Computed values

Task: estimate the the learned potential PET-MAD, at its own relaxed structure and not DFT's result for TiO2 (space group C2).
Answer: volume after relaxation with a machine learning potential 11.20 Å³ per atom, formation energy from a machine learning potential at its own optimized geometries -3.250 eV atom⁻¹ and formation energy with respect to competing phases, with relaxations and energies from the same ML interatomic potential 90 meV per atom
In experiments on TiO2 (P42/mnm), the volume is 10.41 Å³/atom (diffraction). In experiments on TiO2 (rutile, P42/mnm), the formation enthalpy is -219 kcal/mol, or -3.17 eV/atom (298 K).

Task: estimate the r²SCAN+rVV10 result for Bi$_{3}$Ca$_{3}$Rh (space group C2/m, No. 12).
Answer: formation energy -0.76 eV atom⁻¹

Task: estimate the r²SCAN+U result for Cu$_{3}$O$_{5}$V (space group P2/c, No. 13).
Answer: V/N 12.3 Å³ per atom

Task: estimate the r²SCAN result for BF$_{6}$Rh (space group I4/mcm, No. 140).
Answer: ρ$_{calc}$ 3.81 g/cm³, decomposition energy (negative if stable) 234 meV per atom, E$_{coh}$ per atom 4.28 eV atom⁻¹ and Fermi-level density of states 0.11 per eV per atom

Q: What does r²SCAN+U give for Fe$_{3}$O$_{6}$Ti (space group C2/m, No. 12)?
A: The ρ$_{calc}$ is 4.72 g/cm³ and the decomposition energy (negative if stable) is 165 meV per atom.

Task: estimate the r²SCAN result for AuPdV (space group Imm2, No. 44).
Answer: compression modulus 154 GPa

Task: estimate the r²SCAN result for B$_{3}$BiSc$_{4}$ (space group P$\bar{1}$, No. 2) (remark: the magnetic order is undecided).
Answer: largest atomic magnetic moment 0.16 Bohr magnetons, volume magnetization μ$_{0M}$ 0.00 T and absolute value of the spin polarization at E$_{F}$ 0.00 %

Task: estimate the r²SCAN+U result for Ba$_{3}$O$_{9}$Ti$_{4}$ (space group C2, No. 5).
Answer: compression modulus 132 GPa

Q: What does r²SCAN+rVV10 give for FRe$_{3}$Se$_{4}$ (space group P$\bar{1}$, No. 2)?
A: The formation energy is -0.78 eV atom⁻¹.

Q: What does r²SCAN+DMFT at 600 K with a fixed double counting give for AlCoMg (space group Imma, No. 74) (double counting: fixed, bands: r2scan, kelvin: 600)?
A: The relative DMFT spectral weight of the magnetic ions at the poorer gap edge (taken as 0 for no gap or a gap set by a wide band) is 0.00 %.

Q: What does HSE06 give for LiNOZr (space group Cmcm, No. 63)?
A: The calculated bandgap is 3.12 eV.

Task: estimate the HSE06 result for O$_{3}$RaZr (space group Pm$\bar{3}$m, No. 221).
Answer: calculated bandgap 4.69 eV